First-principles data

With HSE06@PBE, we obtain for a ZB gallium arsenide(110) slab (film 6.1 angstroms in thickness) a calculated band gap of 0.90 eV. Experiment gives bulk GaAs (zincblende, F-43m) a band gap of 1.43 eV.

Calculations on the (11-20) surface of AlBN2 (space group P3m1) (4.3 Å film) with HSE06 hybrid DFT yield a calculated band gap of 3.15 eV.

Calculations on hexagonal Ba₂H₃NO₆ (space group P6̄2m, hexagonal) with HSEsol yield a calculated band gap of 4.23 eV.

With DFT (PBE), we obtain for a two-dimensional (2D) nanosheet of BiSbTe₂Se a calculated band gap of 0.73 eV.

Calculations on monoclinic Cd₅Zn₃S₄Se₂Te₂ (space group Cm, monoclinic) with DFT (PBEsol) yield a calculated band gap of 0.23 eV.

Calculations on a trigonal CdMgTe₂(112̄0) slab (space group P3m1, trigonal) (film 9.1 angstroms in thickness) with HSE06@PBE yield a calculated band gap of 2.81 eV.

With HSE06 hybrid DFT, we obtain for a rock salt magnesium oxide(001) slab (film 12.6 angstroms in thickness) a calculated band gap of 4.98 eV. In experiments on bulk MgO (Fm-3m), the band gap is 7.8 eV.

With DFT (PBEsol), we obtain for monoclinic Al₆PSb₅ (space group Pm, monoclinic) a calculated band gap of 0.53 eV.